Simulation summary

compound	symmetry	system	theory	remark	E_vac − EF [eV]	experimental value
SrAl2H2	-	thin film exposing the (11-20) face, ≈14-Å-thick layer	r2SCAN	-	3.83	-
tetragonal ZrRh5Al4	P4/mmm, #123	(101) surface plane, 8.7 Å thick film	r2SCAN	-	3.86	-
ScAl2Si	I-4m2	(100) surface, 9.7 Å film	HISS	-	3.87	-
tetragonal Mn4Co3Ni	I4/mmm, #139	(100) surface plane, 8.0 Å thick film	r2SCAN+rVV10	-	4.46	-
AuCu2Zn	-	(110) film, about 9 Å thick ({101} on the underlying tetragonal axes)	r2SCAN-L	-	4.79	-
Sr4ZnIn	-	thin film exposing the (110) face, about 8 Å thick, with aluminum in place of the outermost indium	PBEsol	-	2.84	-
V5Cr4	I4/mmm	(110) surface, 6.1 Å film	LDA	-	5.13	-
orthorhombic Mg2La3Pt2AuIn	Amm2, #38	(010) surface plane, 19.7 Å thick film	HSE06	-	2.74	-
MgTiAu4	-	thin film exposing the (010) face, approximately 9 Å in thickness, {001}-oriented in the parent tetragonal frame, mercury in place of the outermost gold	vdW-DF3-opt2	-	4.70	-
2H-VSe2	P6_3/mmc, #194	2D form, 3 monolayers	rVV10	-	5.47	VSe2 (P-3m1): work function = 5 eV (film, 1 layer, 300 K, synchrotron photoemission)
Ag3GaAl2	Pmmn	(010) surface, 17.5 Å film	r2SCAN	-	4.07	-
Ta2Co2Al	P4/mbm	(100) surface, 10.2 Å film	r2SCAN	-	4.17	-
hexagonal Y3AgAl3Ge2	P-62m, #189	(10-10) surface plane, 12.1 Å thick film	HSE06	-	2.87	-
tetragonal CoPt	P4/nmm, #129	(001) surface plane, 21.7 Å thick film	HSE06	doubtful	5.31	-
orthorhombic MoRu3Ni2	Amm2, #38	(010) surface plane, 8.0 Å thick film	PBEsol	-	4.42	-
ordered NbW0.5Mo0.5	-	thin film exposing the (110) face, about 9 Å thick, with tantalum in place of the outermost molybdenum	LDA	-	4.86	-
orthorhombic MgNiIn	Pnma, #62	(100) surface plane, 4.3 Å thick film	r2SCAN	-	3.58	-
TiNi2Al5	I4/mmm	(100) surface, 9.8 Å film	LDA	-	4.65	-
AuHgS	C2/m	(001) surface, 6.5 Å film	r2SCAN	doubtful	4.83	-
tetragonal MnGaSn	I4/mmm, #139	(001) surface plane, 6.1 Å thick film	r2SCAN	doubtful	4.68	-
hexagonal SrGa5	P6/mmm, #191	(10-10) surface plane, 11.8 Å thick film	HSE06	-	4.05	-
hexagonal Mg2Ga	P-62m, #189	(10-10) surface plane, 20.1 Å thick film	r2SCAN	-	3.90	-
monoclinic NbWMo	C2/m, #12	(110) surface plane, 7.8 Å thick film	r2SCAN+SOC	-	4.00	-
HfGe	Cmcm	(010) surface, 10.0 Å film	HSE06	-	3.73	-
orthorhombic Sc3Pt2Al	Immm, #71	(100) surface plane, 7.1 Å thick film	HSE06	-	3.46	-
YPd6Zn5	-	thin film exposing the (010) face, approximately 12 Å in thickness, {110}-oriented in the parent tetragonal frame, nickel in place of the outermost palladium	r2SCAN	-	4.39	-
Au5Al	-	thin film exposing the (10-10) face, thickness ≈ 13 Å, indexed as {11-20} in the underlying hexagonal cell, Ag substituted for the outermost Au	HISS	-	4.19	-
SmScO3	Pnma	(100) surface, 8.6 Å film	HLE16	-	6.70	-
tetragonal La2Ni2Ga	P4/mbm, #127	(100) surface plane, 3.6 Å thick film	mBEEF	-	2.37	-
Sr2Ag	-	thin film exposing the (101) face, about 10 Å thick, with indium in place of the outermost strontium	HSE06	-	3.23	-
cubic Ti2NbIn	Fm-3m, #225	(110) surface plane, 4.6 Å thick film	r2SCAN	-	4.28	-
SrMg2Pt	R3m	(11-20) surface, 11.5 Å film	r2SCAN+SOC	-	3.16	-